First-principles data

When trigonal Al$_{6}$PAs$_{2}$Sb$_{3}$ (space group P3m1) is calculated with PET-OMat-S (machine-learned potential), the bulk modulus B is 57 GPa.

When trigonal ZrSSe (space group P3m1) is calculated with MACE-MPA-0+D3(BJ) (machine-learned potential), the bulk modulus B is 35 GPa.

When tetragonal ordered RbBr$_{0.5}$I$_{0.5}$ (space group P4/mmm) is calculated with PET-MAD-S 1.6+D3(BJ) (machine-learned potential), the bulk modulus B is 15 GPa.

When SiGe (space group Pmm2) is calculated with GFN1-xTB (tight binding), the bulk modulus B is 76 GPa.

We ran PET-MAD-S 1.6 (machine-learned potential) on hexagonal BaAlGa (space group P$\bar{6}$m2) and found that its bulk modulus B is 39 GPa.

When Au (space group Fm-3m) is calculated with PET-OMat-S (machine-learned potential), the bulk modulus B is 131 GPa. Measurements on it find a bulk modulus of 169 GPa (polycrystal, hard-drawn).

When In3AlP4 (space group P-4m2) is calculated with GFN1-xTB (tight binding), the bulk modulus B is 70 GPa.

We ran r²SCAN on Si (space group Ia-3) and found that its bulk modulus B is 93 GPa. Measurements on it find a bulk modulus of 117 GPa (Si-III (bc8), pressure derivative fixed at 5, compression).

When TiSe2 (space group P-3m1) (on the lattice of SnSe2) is calculated with PBE+D3(BJ), the bulk modulus B is 9 GPa.

We ran PET-MAD-S 1.6 (machine-learned potential) on orthorhombic ordered TiSi$_{0.5}$Ge$_{0.5}$ (space group Pmmm) and found that its bulk modulus B is 125 GPa.

When tetragonal ordered Ge$_{0.8}$Sn$_{0.2}$ (space group I$\bar{4}$m2) is calculated with DFT-LDA, the bulk modulus B is 64 GPa.

We ran PET-OMat-S (machine-learned potential) on monoclinic SnWO$_{5}$ (space group Pm) and found that its bulk modulus B is 116 GPa.

We ran PET-OMAD-S (machine-learned potential) on α′-Ag$_{3}$In (space group Pm$\bar{3}$m) and found that its bulk modulus B is 94 GPa.

When TiTaNbRu3 (space group Pmm2) is calculated with PET-OMAD-S (machine-learned potential), the bulk modulus B is 232 GPa.

We ran GGA-PBEsol on trigonal ordered Ge$_{0.25}$Si$_{0.75}$ (space group P3m1) and found that its bulk modulus B is 88 GPa.

When MoHf2CN2 (space group #164) is calculated with SevenNet-0 (machine-learned potential), the bulk modulus B is 289 GPa.

When tetragonal LaYAl$_{2}$O$_{6}$ (space group P4/mmm) is calculated with GGA-PBEsol, the bulk modulus B is 212 GPa.

We ran GGA-PBE on antiperovskite La$_{3}$AlN and found that its bulk modulus B is 67 GPa.

When L12 TiPt$_{3}$ is calculated with SevenNet-l3i5 (machine-learned potential), the bulk modulus B is 236 GPa.

When tetragonal NaCuS (space group P4/nmm) is calculated with PET-OMat-S (machine-learned potential), the bulk modulus B is 50 GPa.

When chalcopyrite zinc silicon diphosphide is calculated with CHGNet 0.3.0 (machine-learned potential), the bulk modulus B is 54 GPa. In the lab, it shows a bulk modulus of 97.5 GPa (powder).

We ran DFT-LDA on tellurium-I and found that its bulk modulus B is 45 GPa. Measurements on it find a bulk modulus of 23 GPa (298 K, isothermal).

When tetragonal MoRe$_{2}$O$_{9}$ (space group P4/mmm) is calculated with MACE-MPA-0 (machine-learned potential), the bulk modulus B is 207 GPa.

We ran PET-OMAD-S (machine-learned potential) on rhombohedral Pb$_{6}$SnS$_{7}$ (space group R$\bar{3}$) and found that its bulk modulus B is 53 GPa.

We ran PW91 on orthorhombic ordered Ta$_{0.5}$Nb$_{0.5}$P (space group Imm2) and found that its bulk modulus B is 196 GPa.

We ran r²SCAN on MgCu2-type LuAl$_{2}$ and found that its bulk modulus B is 92 GPa.

When cubic Zn$_{3}$GaN (space group Pm$\bar{3}$m) is calculated with GGA-PBEsol, the bulk modulus B is 98 GPa.

We ran MACE-MPA-0 (machine-learned potential) on tetragonal NiFeCo (space group I4mm) and found that its bulk modulus B is 173 GPa. As measured, NiFeCo (alloy, Fm-3m) has a bulk modulus of 177 GPa (from single-crystal sound velocities).

When tetragonal CsRb$_{3}$I$_{2}$Br$_{2}$ (space group I4/mmm) is calculated with SevenNet-0 (machine-learned potential), the bulk modulus B is 11 GPa.

We ran MACE-MPA-0 (machine-learned potential) on D022 TaAl3 (space group I4/mmm) and found that its bulk modulus B is 161 GPa.

We ran GGA-PBE on IrSb3 (space group Im-3) and found that its bulk modulus B is 98 GPa. Experimentally, IrSb3 (Im-3) has a bulk modulus of 105 GPa (skutterudite, powder, 298 K, Birch fit below 10 GPa, B0' fixed at 6, high-pressure XRD).

When tetragonal BaSrRu$_{2}$O$_{6}$ (space group P4/mmm) is calculated with SevenNet-0 (machine-learned potential), the bulk modulus B is 142 GPa.